Calculated properties

r2SCAN+rVV10 run on NaNdSe2 in R-3m finished: V/N = 26.9 Å³ per atom
r2SCAN run on GaAlTeO6 in P42nm finished: V/N = 10.0 Å³ per atom
r2SCAN+rVV10 run on TaNi2Te3 in P21/m finished: V/N = 22.8 Å³ per atom
r2SCAN run on YAl3O6 in C2/c finished: V/N = 10.7 Å³ per atom
r2SCAN+rVV10 run on Cd4TeS3 in R3m finished: V/N = 27.2 Å³ per atom
r2SCAN run on Zr6RuTe2 in P-62m finished: V/N = 21.7 Å³ per atom
r2SCAN run on cubic antiperovskite Ca3GeO in Pm-3m finished: V/N = 20.8 Å³ per atom [experimental value: volume 21.14 Å³/atom (diffraction)]
r2SCAN run on RhRuF6 in R-3 finished: V/N = 12.0 Å³ per atom
r2SCAN+rVV10 run on Ba3Hf2Se7 in I4/mmm finished: V/N = 29.6 Å³ per atom
r2SCAN run on walstromite (BaCa2Si3O9) finished: V/N = 13.3 Å³ per atom [experimental value: volume 13.20 Å³/atom (diffraction)]
r2SCAN+rVV10 run on Bi2TeS5 in Cmcm finished: V/N = 30.4 Å³ per atom
r2SCAN run on SrCaZnAsP in Cmc2_1 finished: V/N = 24.1 Å³ per atom
r2SCAN run on SrFe2OS2 in Pmmn finished: V/N = 18.7 Å³ per atom
r2SCAN run on half-Heusler ZrCoBi finished: V/N = 19.7 Å³ per atom
r2SCAN+rVV10 run on InOCl (indium oxide chloride) in Pmmn finished: V/N = 19.4 Å³ per atom
r2SCAN run on MgAl2O4 in Cmcm finished: V/N = 8.5 Å³ per atom [experimental value: MgAl2O4 (Fd-3m): volume 9.87 Å³/atom (diffraction)]